Computed values

## Ti3Mn3BP2 [P-62m, hexagonal], spin-unpolarized
r²SCAN results
formation energy: -0.88 eV/atom

## KPb3 [Pm-3m, cubic]
r²SCAN results
formation energy: -0.12 eV/atom

## ordered MoSI0.5Cl0.5 [Imm2, orthorhombic]
HSE06+D3 results
formation energy: -0.86 eV/atom

## HfV2 [P63/mmc]
GGA-PBE results
formation energy: 0.01 eV/atom

## RbK5O3 [P4/nmm]
r²SCAN results
formation energy: -1.14 eV/atom

## Y4Th2HfO12 [P-1, triclinic]
r²SCAN results
formation energy: -3.95 eV/atom

## BaSrSbCl [Pnma, orthorhombic]
r²SCAN results
formation energy: -1.90 eV/atom

## RbAgPd2F6 [R32, rhombohedral]
HSE results
formation energy: -1.64 eV/atom

## GdAcO3 [Pnma]
r²SCAN results
formation energy: -3.65 eV/atom

## AgSnF8 [C2/m, monoclinic]
GGA-PBE results
formation energy: -1.54 eV/atom

## PbAuF8 [C2/m, monoclinic]
r²SCAN results
formation energy: -1.48 eV/atom

## KNO [C2/m, monoclinic]
r²SCANh results
formation energy: -0.84 eV/atom

## IrO2F2 [Fdd2]
r²SCAN results
formation energy: -1.12 eV/atom

## ZrCl2 [P-1, triclinic]
r²SCAN+D4 results
formation energy: -1.92 eV/atom
expt.: ZrCl2 (phase not stated): formation enthalpy -124.3 kcal/mol, or -1.797 eV/atom (298 K)

## MgNi3 [Pm-3m, cubic]
r²SCAN results
formation energy: -0.02 eV/atom

## Tl3CuMn2S4 [Cm, monoclinic]
r²SCAN results
formation energy: -0.63 eV/atom

## K2C3O7 [P1]
r²SCAN results
formation energy: -1.63 eV/atom

## LuNi [Pnma]
r²SCAN results
formation energy: -0.45 eV/atom
expt.: formation enthalpy -94.59 kJ/mol (powder, high-temperature direct synthesis calorimetry)

## Nb3C7 [Pmmm, orthorhombic]
GGA-PBE results
formation energy: -0.08 eV/atom

## Eu2HF3 [Pmn21]
r²SCAN results
formation energy: -3.22 eV/atom

## Mn5H2F8 [Pmn21, orthorhombic]
r²SCAN+U results
formation energy: -2.34 eV/atom

## ordered Sr0.4Ca0.6N2 [I4/mmm, tetragonal]
r²SCAN results
formation energy: -0.60 eV/atom

## K3NBr6 [C2/m, monoclinic]
r²SCAN results
formation energy: -1.21 eV/atom

## Ba3CrSn2O9 [C2/m, monoclinic]
r²SCAN+U results
formation energy: -2.53 eV/atom